Calculated properties

r²SCAN predicts that a neutral Ta monovacancy in tantalum silicide (Ta41Si23) [P422] (under tantalum-rich conditions) has an E_form of 0.82 eV.

r²SCAN gives titanium nitride (Ti3N4) [Pm-3m] a shear modulus G of 158 GPa and a Young's modulus of elasticity of 396 GPa.

r²SCAN gives ordered Sn1.5Ge1.5N4 [R-3m] an ε_∞ (r2SCAN) of 6.90.

r²SCAN gives PdPt2Ag12Au21 intermetallic [Pmmm] an atomic volume of 17.2 Å3/atom.

r2SCAN+rVV10 gives K3OBr [Pnma] (no spin) an atomic volume of 27.0 Å3/atom.

r²SCAN predicts that Mn4ScN5 [I4/m] has an atomic volume of 9.7 Å3/atom.

r²SCAN predicts that the (100) surface of CsCdP [Cmcm] has an ionization energy of 3.80 eV.

derived from HSE06, and from the study of a defect (r2SCAN+rVV10, against HSE06's band edges, with one trapped carrier's self-interaction removed) gives a Li dopant on a Zn site in barium zinc oxide (BaZn2O3) [Cmc2_1] an energy distance of the dopant acceptor level from the valence or conduction band edge, whichever is closer of 0.52 eV.

PBEsol gives CsNi3Ge2Si2 [R-3m] a shear modulus G of 21 GPa and a Young's modulus of elasticity of 50 GPa.

Experiment gives Al2S3 (P61) a band gap of 4.1 eV. Experiment gives Al2S3 (wurtzite) a density of 2550 kg/m³. HSE06+D3 gives Al2S3 [Cc] a calculated smallest valence-to-conduction band separation at the same k-point of 4.02 eV and a mass per unit volume of 2.42 g/cm3.

r²SCAN gives ordered TiFe2Sn0.5Si0.5(110) surface [P4/mmm] a surface energy per unit area of 2.26 J/m².

DD-r2SCANH with spin-orbit coupling predicts that ordered MgHf0.5Zr0.5N2 [R-3m] has a calculated bandgap energy of 2.28 eV.

In the lab, YAu2 (I4/mmm) shows a formation enthalpy of -253.8 kJ/mol (high-temperature direct synthesis calorimetry). r2SCAN+rVV10 gives YAu2 intermetallic [I4/mmm] a ΔH_f of -0.91 eV atom⁻¹.

r²SCAN gives cerium thorium nitride (CeThN2) [R-3m] a shear modulus G of 85 GPa and a Young's modulus of elasticity of 213 GPa.

r2SCAN+rVV10 gives AlAsO3 [P6322] a barrier height for layer gliding of 2.42 meV Å⁻² and a barrier height for layer gliding (at the higher-barrier gap where there are two) of 2.42 meV Å⁻².

Experiment gives Ta2C (hexagonal) a cohesive energy of 8.58 eV per atom (atomization energy from thermochemical data at 298 K). Experiment gives Ta2C (phase not stated) a density of 15.1 g/cm³ (298 K, specific gravity relative to water). r²SCAN predicts that tantalum carbide (Ta2C) [Pbcn] has a mass per unit volume of 15.02 g/cm3, an E_hull (compound itself excluded from the hull) of 51 meV atom⁻¹, a cohesive energy E_c of 8.49 eV atom⁻¹ and a density of states at the Fermi level of 0.28 per eV per atom.

learned potential, on a structure that it relaxed and DFT didn't gives ordered Hf1.5Ti0.5CN(01-18) surface [R-3m] (slab: large) a H adsorption energy from a machine-learned potential (geometry optimized with that potential, not DFT) of -0.27 eV, a N adsorption energy from a machine-learned potential (geometry optimized with that potential, not DFT) of -0.23 eV and an E_ads(H) − E_ads(N) from an MLIP (MLIP-relaxed structure, no DFT relaxation) of -0.04 eV.

r2SCAN+U predicts that strontium calcium chromium fluoride (SrCaCrF7) [Pnma] (remark: the magnetic order is undecided) has a magnetic moment of 0.30 μB per atom.

r²SCAN gives barium yttrium hydride (Ba4Y3H17) [R-3] a ΔH_f of -0.67 eV atom⁻¹.

the study of doping limits (r2SCAN, against HSE06's band edges) gives thenardite-type Ag2SO4 an n-type doping limit below the CBM of 1.55 eV.

HSE06 predicts that ZnInGaP4H4 [Pc] has a calculated bandgap energy of 2.82 eV.

r²SCAN predicts that cesium titanium oxide (Cs4TiO4) [P2_1/c] has a magnetic moment of 0.00 μB per atom.

the study of doping limits (r2SCAN+rVV10, against HSE06's band edges) gives Ag2HgSnSe2S2 [C2] an n-type doping limit below the CBM of -0.05 eV, a p-type dopability limit above the valence band edge of 0.29 eV and a larger of the n-type and p-type doping limits of 0.29 eV.

r²SCAN gives V2W intermetallic [Cmme] an atomic volume of 14.2 Å3/atom.

r2SCAN+rVV10 gives the (010) surface of PbTiO4 [C2/c] an electron affinity (semilocal DFT) of 6.58 eV and an ionization potential (semilocal DFT) of 8.43 eV.

r2SCAN0 gives SrPd7BrF15 [R3] (remark: the magnetic order is undecided) a maximum local moment m_max of 1.52 μB, a μ_0M of 0.07 T and an energy of the lowest non-ferromagnetic order relative to the ferromagnetic state of -32 meV per magnetic atom.

MS2 predicts that Lu6Os6Ga16Si [Fm-3m] has a ΔH_f of -0.46 eV atom⁻¹.

r²SCAN gives vanadium manganese carbide (VMn2C2) [Cmcm] a magnetic moment of 0.00 μB per atom.

r²SCAN predicts that lanthanum gadolinium aluminum oxide (La4Gd12Al16O47) [Pm] has a ΔH_f of -3.54 eV atom⁻¹.

r2SCAN+rVV10 predicts that ordered CdTe0.5S0.5(112) surface [P-4m2] has an ionization energy of 5.76 eV.

r²SCAN predicts that the (0001) facet of sodium hafnium oxide (Na8HfO6) [R-3] has a surface energy per unit area of 0.37 J/m².

r2SCAN+D4 predicts that yttrium bismuth telluride (YBi6Te5) [P-3m1] has a ΔH_f of -0.45 eV atom⁻¹.